Crystal	Functional	Volume [Å³/atom]	experiment
L10 TiIr	DFT (r2SCAN)	14.9	volume 15.21 Å³/atom (diffraction)